{"formula": "MoCo3SiGe3", "sg": "P1", "case": "at 2.5 GPa", "xc": "PET-OMat-S (machine-learned potential)", "atomic volume [A^3/atom]": 13.0}
{"formula": "YGaO3", "sg": "#161", "xc": "DFT-r2SCAN", "atomic volume [A^3/atom]": 11.3}
{"formula": "ordered TiW0.5Mo0.5Co4", "sg": "#156", "xc": "DFT-PBEsol", "atomic volume [A^3/atom]": 11.7}
{"formula": "Al2W2O7", "sg": "#12", "case": "at 2.5 GPa", "xc": "HSE03", "remark": "doubtful: the cell's symmetry or starting geometry may have kept it from a lower structure", "atomic volume [A^3/atom]": 10.7}
{"formula": "Zn2InSb2", "sg": "#139", "case": "-1.2% biaxial strain in the (110) plane", "xc": "PET-MAD-S 1.6 (machine-learned potential)", "atomic volume [A^3/atom]": 24.9}
{"formula": "W2VTe4Se2", "sg": "#156", "xc": "rVV10", "atomic volume [A^3/atom]": 25.4}
{"formula": "In4Al3N2Sb5", "sg": "R3m", "xc": "PET-OMat-S (machine-learned potential)", "atomic volume [A^3/atom]": 27.4}
{"formula": "Cu2AuAl", "sg": "#123", "xc": "SOGGA", "atomic volume [A^3/atom]": 13.4}
{"formula": "TiSnPt2S8", "sg": "C2/m", "xc": "DFT-PBEsol", "atomic volume [A^3/atom]": 20.4}
{"formula": "Hf3Co2Ni2Si5", "sg": "#25", "case": "at 12 GPa", "xc": "DFT-PBEsol", "atomic volume [A^3/atom]": 14.1}
{"formula": "ordered Ta1.25Nb0.75MnIn", "sg": "#107", "case": "at 7.5 GPa", "xc": "SevenNet-0 (machine-learned potential)", "remark": "doubtful: it relaxed to a cell whose proportions differ from the given one's by over 8%", "atomic volume [A^3/atom]": 16.4}
{"formula": "LuPo", "sg": "#194", "experiment": "LuPo (Fm-3m): volume = 29.20 Å³/atom (diffraction)", "xc": "DFT-r2SCAN", "atomic volume [A^3/atom]": 30.3}
{"formula": "Al5N3PBi", "sg": "#160", "xc": "DFT-r2SCAN", "atomic volume [A^3/atom]": 15.6}
{"formula": "211 MAX phase Zr2AlC", "xc": "SG4", "atomic volume [A^3/atom]": 17.0}
{"formula": "ordered Mo1.5W0.5TiC3", "sg": "#164", "xc": "PET-OMAD-S (machine-learned potential)", "atomic volume [A^3/atom]": 10.1}
{"formula": "HfZr2S3Te3", "sg": "#8", "case": "-1.2% biaxial strain in the (001) plane", "xc": "r2SCAN+D3(BJ)", "atomic volume [A^3/atom]": 26.5}
{"formula": "GeSi2O6", "sg": "#21", "case": "+0.8% biaxial strain in the (001) plane", "xc": "DFT-PBEsol", "atomic volume [A^3/atom]": 14.9}
{"formula": "Pt5Cu7", "sg": "Cmmm", "xc": "DFT-r2SCAN", "atomic volume [A^3/atom]": 13.3}
{"formula": "Pt7Pb", "sg": "Fm-3m", "case": "+1% biaxial strain in the (110) plane", "xc": "GFN1-xTB (tight binding)", "atomic volume [A^3/atom]": 17.8}
{"formula": "ordered Zr0.5Ti2.5S4", "sg": "#65", "case": "+3% uniaxial strain along [001]", "xc": "GFN1-xTB (tight binding)", "atomic volume [A^3/atom]": 17.3}
{"formula": "C2H9N4O4As", "sg": "Cc", "xc": "r2SCAN+D3(BJ)-ATM", "atomic volume [A^3/atom]": 9.1}
{"formula": "n-decane (C10H22)", "experiment": "volume = 7.93 Å³/atom (150 K, diffraction)", "xc": "PET-OMat-S+D3(BJ) (machine-learned potential)", "atomic volume [A^3/atom]": 7.6}
{"formula": "Nb6FeRh", "sg": "#200", "xc": "BEEF-vdW", "atomic volume [A^3/atom]": 16.8}
{"formula": "PbBeZn2S4", "sg": "#156", "xc": "DFT-PBEsol", "atomic volume [A^3/atom]": 20.6}